NbVB4 (niobium vanadium boride) [Pmmm], 1/1 SL by PET-OMAD-S (machine-learned potential) -> cell volume per atom 8.4 Å³ per atom
isokite (CaMgPO4F) by DFT-r2SCAN -> ΔE_f -3.23 eV atom⁻¹
IrPdCuGa [F-43m], at 5 GPa by HSE12s (remark: without LO-TO splitting) -> highest optical phonon frequency at Γ 228 cm⁻¹
Ti-V-Ru compound TiV2Ru [F-43m] by vdW-DF-C09 -> mean density of states in a window of roughly ±0.2 eV centred on E_F 1.116 states/eV per atom, Fermi-surface average of v_F 3.843 10⁵ m/s
Y5InN6 (yttrium indium nitride) [P2/m], biaxial ε_∥ = +1.6%, (010) plane by PET-OMat-S (machine-learned potential) -> lowest q = 0 optical phonon frequency ν_opt (minus sign if imaginary) 70.87 cm⁻¹
CdB2PbO6 [R-3], (10-10) plane strained biaxially by +2.4%, remaining dimensions unchanged by DFT-r2SCAN -> E(ε) − E(0) 11.06 meV atom⁻¹, average in-plane normal stress (+ tensile, − compressive) 6.120 GPa
NaMgAsO4 [I-4], 20 GPa by DFT-r2SCAN (remark: without LO-TO splitting) -> highest optical phonon frequency at Γ 900 cm⁻¹
Al5As2P3 [R3m], +1.5% biaxial strain in the (0001) plane by DFT-HSE06 -> calculated smallest valence-to-conduction band gap at the same k-point 2.844 eV, E(ε) − E(0) 5.530 meV atom⁻¹, average in-plane normal stress (+ tensile, − compressive) 2.696 GPa
MnS2 (manganese sulfide) [R-3m], biaxial ε_∥ = +1.2%, (0001) plane by rVV10 -> lowest q = 0 optical phonon frequency ν_opt (minus sign if imaginary) 241.3 cm⁻¹
CdZn5SSe5 [Cm], +2.4% shear strain between [001] and [010] by DFT-r2SCAN -> E(ε) − E(0) 0.985 meV atom⁻¹, shearing stress (τ) 0.569 GPa
MnSiO3 [R-3], biaxial ε_∥ = +1.6%, (0001) plane by PBEsol+U -> highest spin moment of any atom 4.609 μB
BeHgZn2S4 (beryllium mercury zinc sulfide) [R3m], under uniaxial strain of -0.75% in the [1-100] direction by DFT-r2SCAN -> cell volume per atom 19.6 Å³ per atom
trigonal BaSi2 [P-3m1], -2.25% biaxial strain in the (11-20) plane, other dimensions held by DFT-PBEsol -> intrinsic resistivity at 300 K 25.1 uOhm cm
MgTe (magnesium telluride) [R-3m] by DFT (LDA) -> cell volume per atom 31.1 Å³ per atom; vs lab value: MgTe (P63mc): volume 33.00 Å³/atom (diffraction)
ordered AlP0.6As0.2Sb0.2 [R3m] by DFT-r2SCAN -> harmonic mean of the directional hole effective masses 0.294 m_e
AlGaSe5 (aluminum gallium selenide) [I-4], 2 GPa by r2SCAN+D3(BJ)-ATM -> cell volume per atom 23.0 Å³ per atom
HfZrSn2S8 [C2/m] by rVV10 -> ΔE_f -1.04 eV atom⁻¹
MgAg2SiTe4 [I-4] by DFT-PBEsol -> lowest q = 0 optical phonon frequency ν_opt (minus sign if imaginary) 26.33 cm⁻¹
Ti-Ta-Re compound Ti2TaRe3 [P3m1] by optB88-vdW -> mean density of states in a window of roughly ±0.2 eV centred on E_F 0.643 states/eV per atom
K2CdZrO4 (potassium cadmium zirconium oxide) [I-4] by MACE-MPA-0 (machine-learned potential) (remark: doubtful: it relaxed to a cell whose proportions differ from the given one's by over 8%; without LO-TO splitting) -> highest optical phonon frequency at Γ 689 cm⁻¹
NaBeBi [P63/mmc] by DFT-r2SCAN -> cell volume per atom 24.6 Å³ per atom
ordered In0.75Ga0.25Se0.5S0.5 [R3m] by N12-SX -> calculated smallest valence-to-conduction band gap at the same k-point 1.602 eV
Mo-Pd compound MoPd4 [R-3m], biaxial ε_∥ = +1.5%, (0001) plane by DFT-r2SCAN -> strain perpendicular to the (0001) plane -1.027 %
Ba-Pt-Zn compound BaPt2Zn2 [I4/mmm] by DFT-HSE06 (remark: without LO-TO splitting) -> highest optical phonon frequency at Γ 165 cm⁻¹